First-principles data

r2SCAN predicts that TiGeSi2N4O2 (#1) (remark: doubtful: it includes the strain energy of another functional's geometry) has a formation energy from the elements of -1.57 eV/atom.
PET-OMat-S (machine-learned potential) predicts that the (100) surface of MgZn4S5 (Imm2) (3.8 Å film) has a specific surface energy of 0.34 J m⁻².
rev-vdW-DF2 gives P substituting for C in rhombohedral graphite (C) (R-3m) (under -0.75% of biaxial strain in the (0001) plane, 1 in 32) a unit-cell edge length a of 2.447 Å, a c of 10.79 Å, an average bond length at the dopant site (3 nearest neighbors) of 1.698 Å and a change in average atomic volume of 8.945 %.
PBE gives a neutral oxygen interstitial in InGaZnO4 (#160) (calculated in a cell of 28 atoms) a calculated max. energy gap near EF of 0.784 eV and a calculated occupied-unoccupied gap of 0.784 eV. In experiments on undoped InGaZnO4 (R-3m), the band gap is 3.27 eV (powder, optical gap).